Computed values

Within PBE, AgCuHgI4 in P222 (-1% biaxial strain in the (001) plane) is found to have a cell volume per atom of 37.3 Å^3/atom. Within r2SCAN+SOC, W2C in P-31m is found to have a cell volume per atom of 12.5 Å^3/atom. rhombohedral GeSb₂S₄ in R3̄m, #166 (+0.5% (0001) biaxial strain) was studied in rVV10, where its cell volume per atom equals 23.5 Å^3/atom. Within r2SCAN+rVV10, 2H-WS2 in P63/mmc is found to have a calculated direct band gap of 1.792 eV. In the lab, WS2 (P63/mmc) shows a smallest direct gap of 1.97 eV (spectroscopic ellipsometry). Within PBE+D3(BJ), trigonal Mo₂SSe₃ in P3m1, #156 (applied [11̄00]–[112̄0] shear of +1.5%) is found to have a directionally averaged hole effective mass (harmonic mean) of 0.890 m₀, a strain energy per atom of 1.013 meV atom⁻¹ and a stress in shear of 1.143 GPa. Within MACE-MPA-0 (machine-learned potential), trigonal TaCrN₂ (tantalum chromium nitride) in P3m1, #156 is found to have a Voigt–Reuss–Hill shear modulus of 68.68 GPa, a VRH Young's modulus of 185.8 GPa, a stiffness matrix element C11 of 359.3 GPa, a stiffness matrix element C12 of 229.5 GPa, a stiffness matrix element C13 of 138.3 GPa and a stiffness matrix element C33 of 243.8 GPa. CdZn2Te3 in C2221 (+1.5% biaxial strain in the (100) plane) was studied in PBE, where its me* equals 0.06 m₀. tetragonal MgZnO₂ (magnesium zinc oxide) in I4̄2d, #122 (+1% (100) biaxial strain, out-of-plane dimension fixed) was studied in PBE+D3, where its calculated Eg equals 1.99 eV. Experimentally, Mg0.5Zn0.5O (alloy) has a band gap of 4.5 eV (film, metastable solid solution). Within r2SCAN, tetragonal Cu₂PF in P4̄m2, #115 is found to have a D(E) averaged from about 0.2 eV below to about 0.2 eV above EF of 0.218 states/eV per atom and an average electron speed at the Fermi level of 7.272 10⁵ m/s. Within LDA, trigonal Ge₃Ta₅C₅Sn₃ in P3m1, #156 (pressurized to 8 GPa) is found to have a calculated Eg of 0.00 eV. Within PBEsol, monoclinic Mg₃Cd₃S₄Se₂ in Cm, #8 (applied [010]–[001] shear of +1.12%) is found to have a directionally averaged hole effective mass (harmonic mean) of 0.471 m₀, a strain energy per atom of 0.299 meV atom⁻¹ and a stress in shear of 0.431 GPa. Within PBE, orthorhombic LaOH in Fddd, #70 is found to have a me* of 0.58 m₀. Within MACE-MPA-0 (machine-learned potential), rhombohedral BiFeO₃ in R3c, #161 (+2.4% (0001) biaxial strain) is found to have a strain energy per atom of 13.10 meV atom⁻¹ and a mean biaxial stress (tension positive) of 6.462 GPa. cubic SrHfO₃ was studied in GW (G0W0@PBE), where its calculated direct band gap equals 5.858 eV. Measurements on SrHfO3 (Pnma) find a band gap of 6.1 eV (film, spectroscopic ellipsometry). rhombohedral MgZnSe₂ (magnesium zinc selenide) in R3m, #160 (-1.5% axial strain in the [0001] direction) was studied in PBEsol (remark: without LO-TO splitting), where its highest phonon wavenumber at q = 0 (without LO–TO splitting) equals 298 1/cm. Within PBEsol, Pb2ZrSnO6 in P4/mmm is found to have a calculated direct band gap of 2.346 eV.